{"formula": "InZr4Sc", "sg": "Cmmm, No. 65", "xc": "DFT-r2SCAN", "remark": "without LO-TO splitting", "highest optical phonon frequency at Γ [cm-1]": 202}
{"formula": "Cs4BeSb2", "sg": "R-3m", "xc": "PET-OMat-S+D3(BJ) (machine-learned potential)", "remark": "without LO-TO splitting", "highest optical phonon frequency at Γ [cm-1]": 697}
{"formula": "TiIn2F6", "sg": "C2/m, No. 12", "case": "under +3% shear between [001] and [010]", "xc": "DFT-PBEsol", "remark": "without LO-TO splitting", "highest optical phonon frequency at Γ [cm-1]": 574}
{"formula": "rocksalt burnt lime", "case": "ε_biax = -1% in the (110) plane", "xc": "PBEsol0", "remark": "without LO-TO splitting", "highest optical phonon frequency at Γ [cm-1]": 319, "expt.": "unstrained CaO (Fm-3m): highest zone-centre phonon 295 cm⁻¹ (infrared dielectric response)"}
{"formula": "CoRhTa", "sg": "P6_3/mmc, No. 194", "case": "ε_biax = +3% in the (0001) plane", "xc": "DFT-r2SCAN", "remark": "without LO-TO splitting", "highest optical phonon frequency at Γ [cm-1]": 280}
{"formula": "AlCdSiN3", "sg": "P2_1, No. 4", "xc": "DFT-HSE06", "remark": "without LO-TO splitting", "highest optical phonon frequency at Γ [cm-1]": 917}
{"formula": "Ga2Zn3", "sg": "P-3m1, No. 164", "xc": "DFT-HSE06", "remark": "without LO-TO splitting", "highest optical phonon frequency at Γ [cm-1]": 175}
{"formula": "AgRbSiF6", "sg": "P312, No. 149", "xc": "PET-MAD-S 1.6 (machine-learned potential)", "remark": "without LO-TO splitting", "highest optical phonon frequency at Γ [cm-1]": 695}